Simulation summary

Task: estimate the PBE0@PBE result for a two-dimensional structure of ordered In₀.₅Ga₀.₅O.
Answer: calculated bandgap energy 2.3 eV

Q: What does HSE06@PBE give for GaTlS₂ (space group P3m1, no. 156)?
A: The calculated bandgap energy is 1.1 eV.
In experiments on GaTlS2 (monoclinic layered, C2/c), the band gap is 2.55 eV (10 K).

Q: What does hybrid DFT (HSE06) give for ordered Al₀.₇₅Ga₀.₂₅As (space group P4̄3m, no. 215) (under biaxial strain of +4.5% in the (111) plane, other dimensions fixed)?
A: The calculated bandgap energy is 1.2 eV.
Experiment gives unstrained Al0.75Ga0.25As (alloy, F-43m) a band gap of 2.0 eV (300 K, indirect, Schottky barrier photoresponse).

Task: estimate the DFT-PBEsol result for In₅P₂As₂Sb (space group I4̄m2, no. 119).
Answer: calculated bandgap energy 0.0 eV

Q: What does HSE06@PBE give for ordered Cd₀.₅Zn₀.₅Te (space group P6₃mc, no. 186)?
A: The calculated bandgap energy is 1.4 eV.

Q: What does DFT-PBE give for AlScYN₃ (space group Imm2, no. 44)?
A: The calculated bandgap energy is 0.5 eV.

Task: estimate the DFT (r2SCAN) result for Sc₄N₃F₃ (space group C2, no. 5).
Answer: calculated bandgap energy 2.3 eV

Q: What does HSE06@PBE give for Li2O (space group Fm-3m) (+1% biaxial strain in the (111) plane)?
A: The calculated bandgap energy is 6.6 eV.
Measurements on unstrained Li2O (Fm-3m) find a band gap of 8.0 eV (single crystal).

Task: estimate the DFT-PBEsol result for Ni₃Sb (space group P6₃/mmc, no. 194) (under biaxial strain of +1.5% in the (0001) plane, other dimensions fixed).
Answer: calculated bandgap energy 0.0 eV

Task: estimate the DFT-PBEsol result for MnKS₂ (space group C2/c, no. 15) (+1.6% strain along [100], no Poisson relaxation).
Answer: calculated bandgap energy 0.2 eV

Q: What does PBE0 give for InF₃ (space group Pm3̄m, no. 221) (in the ScF₃ lattice)?
A: The calculated bandgap energy is 7.2 eV.
Experiment gives unstrained InF3 (R-3c) a band gap of 8.2 eV.

Q: What does PBE0@PBE give for Ga₄ZnCdO₈ (space group F4̄3m, no. 216)?
A: The calculated bandgap energy is 4.3 eV.